Formula, Space group, System, Method, ΔHf [eV atom⁻¹], experimental value
W4Sb3As3Se8, #143, non-spin-polarized, HSE06+D3, -0.35, -
BiAlO3, Cmc21, -, r2SCAN, -2.21, -
GaRh2Fe7, #123, -, r2SCAN, -0.22, -
AuPt5RhNi25Ge30BAs, #6, -, r2SCAN, -0.27, -
Cu2O, Ima2, -, r²SCAN+U+rVV10, -0.55, Cu2O (α): formation enthalpy -166.69 kJ/mol (298 K)
Ga2GeO5, #62, -, r2SCAN, -1.95, -
CdNaAs7O18, #160, -, r²SCAN+rVV10, -1.42, -
As2P9, #15, -, vdW-DF3-opt2, 0.03, -
CaTa2Re2Ru45Os6, P-6m2, -, r2SCAN, 0.00, -
HfTaPb, P4/nmm, -, r2SCAN, 0.04, -
Ir6Y7, #123, -, r2SCAN, -0.80, -
ZnS, #205, -, r²SCAN+rVV10, -0.84, ZnS (F-43m): formation enthalpy -206.1 kJ/mol
CuCaSF, #129, -, r2SCAN, -2.29, -
Zn2AuCuRh2Ge, #44, -, r2SCAN, -0.33, -
fluorite-type CoSi2, #225, -, r2SCAN, -0.40, formation enthalpy -24.6 kcal/mol (298 K)
VO5As, #9, -, r2SCAN, -1.86, -
BiScB2O6, #148, -, HSE06, -2.52, -
In4Tl2AuRbCs, #129, -, r²SCAN+rVV10, -0.23, -
Ta2Pb2O7, #13, -, r2SCAN, -2.47, -
TaC, P63/mmc, -, r2SCAN, -0.66, "TaC (cubic, Fm-3m): formation enthalpy -143.1 kJ/mol (298 K)"
Ga3ZnLiAs4, #215, -, r²SCAN+rVV10, -0.46, -
AlGaMgTe4, #82, -, r2SCAN, -0.66, -
Ta4Cu2O11, #15, -, r²SCAN+U, -2.71, -
Bi2SnRh4Ti, #139, -, r2SCAN, -0.32, -